Simulation summary

* Cr8Al (space group I4/mmm), +1% uniaxial strain along [001]: r2SCAN lattice constant a 8.546 Å, lattice constant c 2.858 Å, density 7.048 g/cm³, mean distance to the nearest neighbour 2.410 Å, shortest distance from Cr to its first shell of neighbours 2.322 Å, longest distance from Cr to its first shell of neighbours 2.979 Å
* FeMnGe<sub>2</sub> (space group P4/mmm, no. 123), -2.25% biaxial strain in the (100) plane, other dimensions held: PBEsol mean distance to the nearest neighbour 2.456 Å, shortest distance from Mn to its first shell of neighbours 2.458 Å, longest distance from Mn to its first shell of neighbours 2.458 Å
* Ta2VWN4 (space group P3m1): r²SCAN+rVV10 density of states within about 0.2 eV of the Fermi level 0.244 states/eV per atom
* Pd<sub>3</sub>CoTi<sub>8</sub> (space group P4/mmm, no. 123): PBEsol+DMFT calculated band gap 0.0 eV
* GaTiMoC (space group P-3m1, no. 164): HSE06 calculated band gap 0.0 eV
* Ni<sub>3</sub>Co (space group P4/nmm, no. 129): optB88-vdW (remark: doubtful: it includes the strain energy of another functional's geometry) energy of formation 0.0 eV/atom
* Ag<sub>3</sub>Pt<sub>4</sub>W (space group I4/mmm, no. 139), on the lattice of WPt4Cu3: r2SCAN density of states within about 0.2 eV of the Fermi level 0.462 states/eV per atom
* Al<sub>2</sub>In<sub>2</sub>NP<sub>3</sub> (space group P3m1, no. 156): GFN1-xTB (tight binding) (remark: doubtful: the cell is unstable against strain in DFT) shear modulus (Hill average) 18.56 GPa, Young's modulus (Hill average) 51.11 GPa, elastic constant C11 99.20 GPa, elastic constant C12 58.44 GPa, elastic constant C13 45.02 GPa, elastic constant C33 127.1 GPa
* Mo<sub>3</sub>Ni<sub>2</sub>O<sub>8</sub> (space group P6<sub>3</sub>mc, no. 186), +1% biaxial strain in the (0001) plane: HSE06 (remark: doubtful: a label or description may not fit the structure that was computed) largest spin moment on one atom 1.724 μB; vs observed: unstrained Mo3Ni2O8 (hexagonal, polar honeycomb M2Mo3O8 type, P63mc): ordered moment = 1.1 μB (single crystal, for Ni, 2 K, single-crystal neutron diffraction)
* SnCoCuSe<sub>4</sub> (space group Imma, no. 74): LDA density of states within about 0.4 eV of the Fermi level 0.410 states/eV per atom
* D019 Co<sub>3</sub>Mo: LDA net moment 0.1 μB/atom
* CrCo<sub>2</sub>CuO<sub>4</sub> (space group C2/m, no. 12): PBEsol energy of formation -0.9 eV/atom